Simulation summary

crystal  symmetry  system  functional  remark  result  experiment
MoPt3  I4/mmm, tetragonal  neutral Pt vacancy (V_Pt) (site 1 of 2), Pt-rich case, periodic cell with 36 atoms  r2SCAN  -  E_form 1.37 eV  -
IrMg2Nb  F-43m, cubic  neutral Ir vacancy (V_Ir), 64-site supercell  HSE06  -  calculated maximum gap around the Fermi energy 0.416 eV; calculated energy gap between occupied and unoccupied states 0.000 eV  -
C2NbTi  P4/mmm, tetragonal  neutral Ti on the Nb site (Ti_Nb), 32-atom supercell, referenced to the pure elements  r2SCAN  -  E_form -0.63 eV  -
In2HgTe2  P-1  neutral Te-on-In antisite (next to 6 Te), 30-atom cell  HSE06  -  DOS within ~0.4 eV of E_F 0.317 states/eV per atom  -
BiOS2Sb  Cmc2_1, orthorhombic  -  MACE-MPA-0 (machine-learned potential)  -  B_0 24 GPa  -
In4MgMnSe8  R3m, rhombohedral  S on the Se site (S_Se) (next to 3 In and 1 Mg), substituted fraction x = 1/16  r²SCAN+rVV10  not the ground state; doubtful: it includes the strain energy of another functional's geometry  substitutional energy -0.32 eV  -
BiFr3  Fm-3m, cubic  -  r²SCAN+SOC  doubtful: it includes the strain energy of another functional's geometry  formation energy -0.43 eV/atom  -
MgIrAgIn  F-43m  -  LDA (VWN)  -  DOS within ~0.2 eV of E_F 0.405 states/eV per atom; average Fermi velocity 7.825 10⁵ m/s  -
Al2CoHf  Cmcm, orthorhombic  (001) facet, t_film = 9.9 Å  HSE06  -  DOS within ~0.2 eV of E_F 0.220 states/eV per atom  -
TeTi2  I4/mmm, tetragonal  neutral H at an interstitial site (H_i), 27-site supercell  HSE06  -  DOS within ~0.4 eV of E_F 0.548 states/eV per atom  -
AsIn4NP2  Cm, monoclinic  (010) facet, t_film = 8.0 Å  r2SCAN  -  mean nearest-neighbour (NN) spacing 2.338 angstrom; slab thickness between the outermost nuclei 7.145 angstrom; shortest interatomic contact 2.079 angstrom  -
InSe3  P1, triclinic  -  HSE06+D3  -  calculated minimum direct energy gap 1.651 eV  -
uranyl metaborate (UB2O6)  C2, monoclinic  isolated sheet, 2L  r²SCAN+D3(BJ)  -  cleaving energy 0.38 J m⁻²  -
Pb5S2Se4Sn  P2/m, monoclinic  -  HSE06  -  calculated band gap 0.45 eV  -
LiO2Cl  P42/ncm  -  PBEsol+D3(BJ)  -  m_e* 0.95 m0  -
Ga2PAs  Pca21  (100) surface, 10.2 Å film  HSE06  -  calculated band gap 1.51 eV  bulk Ga2PAs (alloy, F-43m): band gap 2.0 eV (300 K)
Mg4GaSn  P4/mmm  -  MS-PBEl  -  volume per atom 24.6 Å³/atom  -
BBaCuSe3  C2/m, monoclinic  (100) facet, t_film = 5.1 Å  HSE06  -  calculated minimum direct energy gap 1.879 eV  -
La2AgCu3Al4  P-4m2  neutral Cu-on-Al antisite (site 3 of 3), 30-atom cell, from the pure elements  r2SCAN  -  E_form 0.99 eV  -
PrSn3  -  (111) film, about 8 Å thick, with Pb for the outermost Sn  LDA  -  calculated band gap 0.00 eV  -
Pd9Ta2V  P4/mmm, tetragonal  neutral Pd on the Ta site (Pd_Ta), 24-atom supercell, referenced to the pure elements  SevenNet-l3i5 (machine-learned potential)  not the ground state  E_form 0.84 eV  -
Al2As2GaP  Immm, orthorhombic  (001) facet, t_film = 22.7 Å  HSE06  -  calculated band gap 0.00 eV  -
Ge2PdRhSr  I-4m2, tetragonal  neutral Sr vacancy (V_Sr), 25-atom supercell, referenced to the pure elements  PBEsol  -  E_form 3.20 eV  -
KZnP  P63/mmc  (11-20) surface, 8.1 Å film  r²SCAN+rVV10  -  E_surf 0.70 J m⁻²  -
I4Ra  P-1, triclinic  Br on the I site (Br_I) (site 2 of 4), substituted fraction x = 1/24  PBEsol  -  substitutional energy -0.36 eV  -
CeMnNi4  F-43m  La substituting for Ce, 1 in 4  r2SCAN  -  DOS within ~0.4 eV of E_F 0.803 states/eV per atom; near-E_F spin polarization -49.49 %; net μ_spin per cell 20.62 μ_B; maximum atom-resolved spin moment 4.087 μ_B  -
Mg2Au4AgZn  P4/mmm  Cu substituting for Mg (14-fold site), 1 in 8  r²SCAN+SOC  -  DOS within ~0.4 eV of E_F 0.275 states/eV per atom  -
Ba3MgO  Pm-3m, cubic  neutral O vacancy (V_O), 40-atom supercell, referenced to the pure elements  MACE-MPA-0 (machine-learned potential)  -  E_form 5.37 eV  -
half-Heusler BiCePt  -  -  LDA  doubtful: it includes the strain energy of another functional's geometry  formation energy -0.85 eV/atom  -
1T-tantalum(IV) sulfide  P-3m1, trigonal  Pt on the Ta site (Pt_Ta), substituted fraction x = 1/9  r²SCAN+rVV10  -  substitutional energy 2.99 eV  -
AgF6V  C2/m, monoclinic  neutral Ag vacancy (Vac_Ag), 32-site supercell  PBEsol  -  net μ_spin per cell 1 μ_B; maximum atom-resolved spin moment 0.252 μ_B  -
Au2CaIn  P6_3/mmc, hexagonal  (10-10) facet, t_film = 8.1 Å  r2SCAN  doubtful  DOS within ~0.2 eV of E_F 0.500 states/eV per atom  -